Simulation summary

According to PBEsol, Zr4Fe7Ge6 (Im-3m, No. 229) (+1.5% biaxial strain in the (001) plane) (remark: doubtful) has a net spin moment of 0.29 μB/atom.
According to LDA, Hf3Co2NiSi3 (P3m1, No. 156) (remark: doubtful: it includes the strain energy of another functional's geometry) has an E_form of -0.51 eV/atom.
According to r2SCAN+D3(BJ), CI3F (Pnma, No. 62) (at 6 GPa) has a maximum first-shell C–neighbour separation r_max of 1.359 Å and a volume strain εV of -23.01 %.
According to r2SCAN, ordered Mg0.25Cd0.75ZrBi (Amm2, No. 38) has a volume of 25.2 A^3/atom.
According to r2SCAN, YbPt3B2 (P6/mmm, No. 191) (remark: doubtful: two programs disagree under PBEsol) has a near-Fermi-level density of states (DOS, window half-width ≈ 0.2 eV) of 0.257 states/eV per atom.
According to PBEsol, trigonal Se (P3121, No. 152) (+3% shear strain between [11-20] and [0001]) has a harmonic mean of the directional hole effective masses of 0.466 mₑ. In the lab, unstrained Se (trigonal, P3121) shows a hole mass of 1.4 m_e (density-of-states).
According to PBEsol, Li6TeO6 (R-3, No. 148) has a theoretical E_gap of 3.00 eV.
According to HSE06, ordered PbCd0.5Zn0.5Se2 (P3m1, No. 156) has an a-axis length of 4.267 Å, a cell parameter along the c axis of 16.20 Å, a density of 5.900 g/cm3 and an avg. NN distance rNN of 2.701 Å.
At the r2SCAN level, Li7Al3 (C2/m, No. 12) shows an average nearest-neighbor distance at the 12-coordinate Li site of 2.878 Å.
At the r2SCAN level, Ta10FeCo (I4/mmm, No. 139) shows a near-Fermi-level density of states (DOS, window half-width ≈ 0.4 eV) of 0.915 states/eV per atom, a spin polarisation near the Fermi level of 12.75 % and a maximum site-projected spin moment of 1.692 μ_B.
At the r2SCAN level, CuNbMo14 (Cmmm, No. 65) (at 4 GPa) shows a maximum first-shell Mo–neighbour separation r_max of 3.184 Å and a volume strain εV of -1.492 %.
At the PBEsol level, GdKS2 (R-3m, No. 166) shows a net spin moment of 1.75 μB/atom.
At the HSE06 level, CrMoP2 (P-6m2) (P-6m2 order with 19% unlike pairs) (remark: doubtful: it includes the strain energy of another functional's geometry) shows an E_rel (reference: P-6m2 ordering, 12% unlike pairs) of -1.739 meV/atom.
At the r2SCAN level, SrMgCoGa2 (P4/mmm, No. 123) (spins ferromagnetic) shows a net spin moment of 0.22 μB/atom.
At the HSE06 level, Ta2NbW5 (Cmmm, No. 65) (remark: doubtful: it includes the strain energy of another functional's geometry) shows an E_form of -0.08 eV/atom.
At the LDA level, PoBiBr (P3m1, No. 156) (+3% uniaxial strain along [11-20], other dimensions held) shows a theoretical E_gap of 0.61 eV.
At the r2SCAN level, CrO (P42/mmc, No. 131) shows a theoretical E_gap of 1.51 eV.
At the r2SCAN level, AuAg (P21/m, No. 11) (on the lattice of AuIn) (remark: doubtful) shows an average vF of 10.77 10⁵ m/s.
According to PBEsol, Mn3Pt5 (P2/m) (+0.5% biaxial strain in the (001) plane) has a near-Fermi-level density of states (DOS, window half-width ≈ 0.4 eV) of 0.684 states/eV per atom, a maximum site-projected spin moment of 3.629 μ_B, a strain energy Es of 0.787 meV/atom and an avg. in-plane stress (+ = tension) of 1.825 GPa.
According to GW (G0W0 from r2SCAN), cubic K2TeBr6 (Fm-3m, No. 225) (-3% uniaxial strain along [001], other dimensions held) has a theoretical E_gap of 3.29 eV. Experimentally, unstrained K2TeBr6 (P21/c) has an optical gap of 2.17 eV (optical).
At the SevenNet-0 (machine-learned potential) level, ordered Si0.375Ge0.625O2 (P1, No. 1) shows a volume of 13.1 A^3/atom.
According to PBEsol, Ga4AlN2As3 (R3m, No. 160) (at 5 GPa) has a near-Fermi-level density of states (DOS, window half-width ≈ 0.2 eV) of 0.083 states/eV per atom.
According to PBEsol+DMFT, Fe3Mn2Pt4Ni3 (P2/m) has a largest lasting magnetic moment of any d shell in the paramagnetic regime of 3.457 μ_B and a maximum short-time (τ = 0) d-shell moment of 3.645 μ_B.
At the B1WC level, ordered SnHf0.25Zr0.75S3 (Pm, No. 6) shows a theoretical lowest direct bandgap of 1.904 eV.
According to PET-OMAD-S (machine-learned potential), InGa4AlN6 (P3) has an incompressibility of 173 GPa.
At the LDA level, Co2N (Pbcn, No. 60) shows a near-Fermi-level density of states (DOS, window half-width ≈ 0.4 eV) of 0.958 states/eV per atom.
According to PBEsol, FeHf2Ga2 (P4/mbm, No. 127) has a volume of 16.6 A^3/atom.
According to PBEsol, La2YAg (I4/mmm, No. 139) has a near-Fermi-level density of states (DOS, window half-width ≈ 0.2 eV) of 1.282 states/eV per atom.
According to r2SCAN, Mn3ZnGe2 (P6/mmm) (on the lattice of Mn3SnGe2) (remark: doubtful) has an element-resolved orbital moment for the most magnetic element of 0.004 μ_B.
According to r2SCAN+D3(BJ), Pt2Se3 (R-3m) (-3% biaxial strain in the (0001) plane) has a theoretical E_gap of 0.00 eV.
According to LDA, CS2 (R-3c, No. 167) (at 1 GPa) has a volume of 20.8 A^3/atom.
At the HSE06 level, PdAu6In2 (C2/m, No. 12) (remark: doubtful: it includes the strain energy of another functional's geometry) shows an E_form of -0.24 eV/atom.